First-principles data

CaTiF6 [C2/m]
functional: r2SCAN
V/N: 17.5 Å3/atom
measured: CaTiF6 (R-3m): volume 16.99 Å³/atom (diffraction)

In2Au4BiSb [Amm2]
functional: PBEsol
formation energy from the elements: -0.13 eV/atom

Al4GaP3As2 [Cm], (010) surface, 7.8 Å film
functional: HSE06
electron affinity: 4.01 eV

TlCdBr3(001) [Pnma], 15.2-Å-thick slab
functional: r2SCAN
theoretical direct gap Eg,dir: 3.448 eV

Co2PdNi2(001) [I4/mmm], 8.8-Å-thick slab
functional: PBEsol
average nearest-neighbor distance ⟨dNN⟩: 2.407 angstrom
extent of the slab's atomic coordinates along the surface normal: 6.992 angstrom
smallest interatomic separation: 2.376 angstrom

LaNiAgSi2 [P4/nmm]
functional: PBEsol
remark: without LO-TO splitting
highest phonon wavenumber at q = 0 (without LO–TO splitting): 336 cm^-1

Sr2MgPd4Sb3 [P-4m2], Bi substituting for Sb (5-fold site), 16.7% Bi
functional: r2SCAN
mean density of states in a window of roughly ±0.4 eV centred on EF: 0.409 states/eV per atom

Ca2Pt4ZnSn3 [P-4m2], neutral Pt-site vacancy (site 2 of 3), periodic cell with 30 atoms
functional: AM05
mean density of states in a window of roughly ±0.4 eV centred on EF: 0.475 states/eV per atom

In3Ga2Al2P7 [R3m], neutral P-site vacancy (site 5 of 7), periodic cell with 42 atoms
functional: r2SCAN
remark: doubtful
total magnetic moment per cell: 0.333 Bohr magnetons
highest spin magnetic moment among all atomic sites: 0.043 Bohr magnetons

MgZnS2(001) [Pnma], 20.6-Å-thick slab
functional: SG4
remark: doubtful: it includes the strain energy of another functional's geometry
E_surf: 0.50 J m-2

Zr2MoB6 [P6/mmm]
functional: r2SCAN
V/N: 9.7 Å3/atom

SrCaNI [P-6m2], neutral I vacancy (next to 6 Sr), 32-atom cell, from the pure elements
functional: HSE06
remark: doubtful: it includes the strain energy of another functional's geometry
ΔEf: 3.41 eV

Na2MnSnSe4 [I-4], neutral Sn-site vacancy, periodic cell with 32 atoms
functional: LDA
total magnetic moment per cell: 0.002 Bohr magnetons
highest spin magnetic moment among all atomic sites: 3.622 Bohr magnetons

Pt2Pd3Zn2(100) [C2/m], 4.4-Å-thick slab
functional: mBEEF
remark: doubtful: it includes the strain energy of another functional's geometry
E_surf: 1.64 J m-2

Ba2SrIn [P4/mmm]
functional: HSE06
mean density of states in a window of roughly ±0.4 eV centred on EF: 0.815 states/eV per atom
G_VRH: 9.39 GPa
Young's modulus (Voigt–Reuss–Hill average): 23.00 GPa
C11: 27.47 GPa
C12: 8.83 GPa
C13: 9.83 GPa

Mg3Pt12Ge [P4/mmm], neutral Ge-on-Pt antisite (site 2 of 5), 32-atom cell, from the pure elements
functional: r2SCAN
ΔEf: 0.80 eV